When ZnGeN2 (P21/c) (+1% strain applied along the [100] axis) is calculated with DFT-LDA, the electron effective mass m* is 0.22 m0.
We ran PBE+D3(BJ) on SrCaCd4Bi4 (P2/m) (-3% biaxial strain in the (001) plane) (remark: doubtful: the average over energy may be far from the value at the Fermi level itself, and can even change the other way) and found that its density of electronic states g(E) within roughly 0.2 eV on either side of the Fermi level is 0.071 states/eV per atom.
We ran PET-OMat-S (machine-learned potential) on orthorhombic GdScO3 (+1.5% strain applied along the [100] axis) and found that its mean atomic volume is 13 Å³/atom. Experimentally, unstrained GdScO3 (Pnma) has a volume of 12.47 Å³/atom (diffraction).
We ran PW91 on Sc2O2Se (I4/mmm) and found that its calculated Eg (direct) is 1.995 eV.
When ordered Hf0.5Ti0.5N (P4/nmm) is calculated with r2SCAN meta-GGA, the density of electronic states g(E) within roughly 0.2 eV on either side of the Fermi level is 0.376 states/eV per atom.
When alpha-NiS (P63/mmc) (+2.4% biaxial strain in the (11-20) plane, other dimensions held) is calculated with DFT (PBEsol) (remark: without LO-TO splitting), the maximum zone-center phonon frequency (no LO-TO splitting) is 263 cm-1. In the lab, unstrained NiS (R3m) shows a highest zone-centre phonon of 370 cm⁻¹ (Raman).
When NaAlO2 (R3m) (at 4.5 GPa) is calculated with HSE06@PBE, the calculated Eg (direct) is 5.247 eV.
We ran r2SCAN meta-GGA on Hf7CN6 (R-3m) (under biaxial strain of +1% in the (0001) plane) and found that its ε⊥ (normal to the (0001) plane) is -0.779 %.
When BaPt5 (P6/mmm) (+1.5% biaxial strain in the (0001) plane) is calculated with DFT (PBE), the mean atomic volume is 20 Å³/atom.
When MgSiNSb (P3m1) (+2% strain applied along the [0001] axis) is calculated with HSE06 hybrid DFT, the calculated bandgap is 0.7 eV.
When TiCrC2 (R-3m) (-1.2% uniaxial strain along [0001]) is calculated with DFT (PBEsol), the calculated bandgap is 0.0 eV.
When Ba3Ti2SnO9 (P4/mmm) is calculated with rigid-ion Morse (force field), the elastic modulus C44 is 117.6 GPa, the νH is 0.261, the longitudinal acoustic velocity (polycrystalline average) is 6.596 km/s, the polycrystalline transverse sound velocity is 3.753 km/s and the Debye temperature (elastic) is 525.0 K.
When EuSnN2 (P3m1) (+0.8% biaxial strain in the (0001) plane) is calculated with r2SCAN meta-GGA (remark: doubtful), the spin polarisation in the vicinity of the Fermi level is 82.06 %.
We ran DFT (PBEsol) on O3-NaCoO2 (R-3m) (-3% strain applied along the [0001] axis) (remark: doubtful) and found that its mean high-frequency relative permittivity is 8.332 and its directionally averaged long-wavelength refractive index is 2.887.
We ran r²SCAN+D3(BJ)-ATM on Ge2SiN4 (Cc) and found that its calculated bandgap is 3.2 eV.
When ordered Ga0.5Al0.5NO4 (C2) is calculated with GW (G0W0 from PBE), the calculated bandgap is 7.0 eV.
We ran TPSS on MoW2N3 (P-62c) (under biaxial strain of +2% in the (11-20) plane) and found that its calculated bandgap is 0.0 eV.
We ran MACE-MPA-0 (machine-learned potential) on Fe2PtNi (Cmmm) (+3% (010) biaxial strain, out-of-plane dimension fixed) and found that its strain energy is 28.55 meV per atom and its half-trace of the in-plane stress tensor (compression negative) is 11.13 GPa.
We ran DFT-LDA on ordered W0.5Mo0.5SeTe (P3m1) (under biaxial strain of +0.75% in the (0001) plane) and found that its electron effective mass m* is 0.48 m0.
We ran DFT (PBE) on MgCdZnS3 (P3m1) and found that its electron effective mass m* is 0.18 m0.
We ran r2SCAN meta-GGA on HfTi2VO8 (Pm) (+2.4% uniaxial strain along [100]) and found that its mean atomic volume is 11 Å³/atom.
When PtPdSe4 (P21/c) (+1% biaxial strain in the (001) plane) is calculated with rev-vdW-DF2, the unit-cell edge length a is 5.983 angstrom, the lattice parameter b is 7.869 angstrom, the c-axis length is 5.766 angstrom, the mass per unit volume is 7.554 g/cm3, the average nearest-neighbor distance is 2.455 angstrom and the min. Se–1NN distance is 2.444 angstrom.
We ran DFT (PBEsol) on HgTe (F-43m) (under uniaxial strain of +2.4% in the [001] direction, other dimensions fixed) and found that its average nearest-neighbor distance is 2.845 angstrom, its min. Hg–1NN distance is 2.845 angstrom and its first-shell Hg bond distance (max.) is 2.845 angstrom.
When a two-dimensional crystal of PbO (both in-plane lattice constants changed by +0.5%) is calculated with DFT-LDA, the ionization potential (IP) is 5.0 eV.